Task: estimate the LAK result for a neutral vacant Ca site in CaNi2O4 [C2/c] (28-atom supercell).
Answer: calculated widest gap in the density of states around EF 0.286 eV and calculated gap between the highest occupied and lowest unoccupied levels 0.286 eV

Q: What does HSEsol give for Ga-site Hg (site 2 of 2) in GaAl2N3 [Cm] (1 in every 6 substituted)?
A: The calculated widest gap in the density of states around EF is 2.644 eV, the calculated gap between the highest occupied and lowest unoccupied levels is 0.226 eV, the total magnetization of the cell is 1 μB and the maximum spin magnetic moment on a single atom is 0.262 μB.
Measurements on GaAl2N3 (alloy, P63mc) find a band gap of 4.87 eV (film, optical transmittance and reflectance).

Task: estimate the PBE+D3 result for a neutral vacant O site (next to 4 Zn) in MgCdZn2O4 [P3m1] (32-atom supercell).
Answer: calculated widest gap in the density of states around EF 0.543 eV and calculated gap between the highest occupied and lowest unoccupied levels 0.543 eV

Task: estimate the PBEsol result for O-site N in MnP2O6 [P-31m] (1 in every 18 substituted).
Answer: calculated widest gap in the density of states around EF 0.692 eV and calculated gap between the highest occupied and lowest unoccupied levels 0.018 eV

Task: estimate the HSE06 result for zinc-blende ZnS [F-43m].
Answer: calculated widest gap in the density of states around EF 3.071 eV and calculated gap between the highest occupied and lowest unoccupied levels 3.071 eV
Measurements on ZnS (F-43m) find a band gap of 3.6 eV (sphalerite).

Task: estimate the HSE06 result for Hf3N4 [I-43d].
Answer: calculated widest gap in the density of states around EF 2.895 eV and calculated gap between the highest occupied and lowest unoccupied levels 2.895 eV
Experimentally, Hf3N4 (cubic (c-Hf3N4), I-43d) has a band gap of 1.8 eV.

Q: What does WC give for In substituting for Mg (site 2 of 2) in CdMg2ZnTe4 [Cm] (12.5% In)?
A: The calculated widest gap in the density of states around EF is 0.794 eV and the calculated gap between the highest occupied and lowest unoccupied levels is 0.000 eV.

Q: What does HSE06@PBE give for MoSeTe [P-6m2]?
A: The calculated widest gap in the density of states around EF is 0.953 eV and the calculated gap between the highest occupied and lowest unoccupied levels is 0.953 eV.

Task: estimate the AM05 result for Al substituting for Si in ZrSiC2 [R3m] (1 in 7).
Answer: calculated widest gap in the density of states around EF 1.003 eV and calculated gap between the highest occupied and lowest unoccupied levels 0.000 eV

Task: estimate the HSE06+D3(BJ) result for a neutral vacant Si site (site 3 of 4) in ordered Sn0.2Si0.8C [Cm] (30-atom supercell) (remark: doubtful).
Answer: calculated widest gap in the density of states around EF 0.962 eV and total magnetization of the cell 0.000 μB

Q: What does PBEsol give for MgCdSe2 [I-42d]?
A: The calculated widest gap in the density of states around EF is 1.489 eV and the calculated gap between the highest occupied and lowest unoccupied levels is 1.489 eV.

Task: estimate the PBE result for P-site S (next to 1 Al and 3 In) in InAlPAs [R3m] (1 in every 8 substituted) (remark: doubtful).
Answer: calculated widest gap in the density of states around EF 0.475 eV